DFT results

[optB88-vdW] ScSb₃S₆ in P2₁/m, phosphorus at the sulfur position (site 4 of 6), 1/24 substitution (remark: doubtful: it includes the strain energy of another functional's geometry): substitutional energy = 2.19 eV
[PBEsol] Y₂Ag in P6̄2m: formation energy per atom = -0.18 eV per atom
[HSE06] Zr₂SnSiTe₂ in P4̄m2, tantalum at the zirconium position, 1/8 substitution: calculated energy separation between the highest filled and lowest empty states = 0.000 eV
[r2SCAN] MgCd₂Te₃ (110) surface in Cmc2₁, 13.5 Å thick film: surface energy γ = 0.28 J/m2
[r²SCAN+SOC] Pd₃Se₂ (100) surface in Cmcm, 3.6 Å thick film: work function φ = 4.99 eV
[vdW-DF-C09] GaSb, (100)-cut slab, ca. 14 Å thick, outermost antimony exchanged for bismuth: calculated band gap = 0.00 eV
[PBEsol] UIr2Ge2 in P4/nmm, (100) surface, 8.3 Å film (remark: not the ground state): electronic density of states near the Fermi level (within about 0.2 eV) = 1.418 states/eV per atom, spin polarization around the Fermi energy = 69.34 %
[TM] Ru₆NiAl₇ in R3̄, indium at the aluminum position (next to 2 Ni and 6 Ru), 1/14 substitution (remark: doubtful: it includes the strain energy of another functional's geometry): substitutional energy = 1.72 eV
[r²SCAN+SOC] HfZrTi2As2 in I4mm, (100) surface, 7.5 Å film: work function φ = 3.78 eV
[PBEsol] TiIrCoGe in I4̄m2: lowest optical phonon frequency at Γ (imaginary shown as negative) = 117.7 1/cm
[PET-MAD-S 1.6 (machine-learned potential)] Ca5AuZn4 in P4/mmm, (110) surface, 10.2 Å film: surface energy γ = 0.73 J/m2
[EAM (force field)] TaAg in Pm3̄m: atomic volume = 18.0 Å³/atom
[r²SCAN+SOC] rock-salt PuAs (110) surface, 12.2 Å thick film (remark: doubtful: it includes the strain energy of another functional's geometry): surface energy γ = 1.34 J/m2
[PBEsol] KCuH₂ in I4̄2d: static k value = 10.0
[HSE06] Sr3Bi2 in R-3: calculated energy separation between the highest filled and lowest empty states = 0.103 eV
[r2SCAN] LaCuSe₂ in P2₁/c, antimony at the selenium position (3-fold site), 1/16 substitution: substitutional energy = 2.23 eV
[PBEsol] Hf₃RhCo₂ in P4/mmm: lowest optical phonon frequency at Γ (imaginary shown as negative) = 56.64 1/cm
[MS0] NbFeB₄ in P6/mmm, neutral iron vacancy, 24-atom simulation cell, with respect to the elemental phases (remark: doubtful: it includes the strain energy of another functional's geometry): formation energy = -0.64 eV
[HISS] Ba₂TaO₄ (001) surface in I4/mmm, 6.6 Å thick film: calculated band gap = 0.00 eV
[HSE06] Ti₄AuGaC₂ in P6̄m2, neutral titanium vacancy (site 2 of 2), cell size N_atoms = 32 (remark: doubtful: the average over energy may be far from the value at the Fermi level itself, and can even change the other way): electronic density of states near the Fermi level (within about 0.4 eV) = 0.419 states/eV per atom
[HISS+SOC] BiSbSe₂Te in P2₁/m: calculated min. direct gap = 0.591 eV [experiment: BiSbSe2Te (tetradymite solid solution, R-3m): band gap = 0.3 eV (77 K, scanning tunneling spectroscopy)]
[GAM] Heusler VNi₂Al, zinc at the aluminum position, 1/8 substitution: substitutional energy = 0.93 eV
[PBEsol] Cs3Bi2 in C2/c: electronic density of states near the Fermi level (within about 0.4 eV) = 0.862 states/eV per atom
[r2SCAN] HfIrGa₅ in P4/mmm: electronic density of states near the Fermi level (within about 0.4 eV) = 0.334 states/eV per atom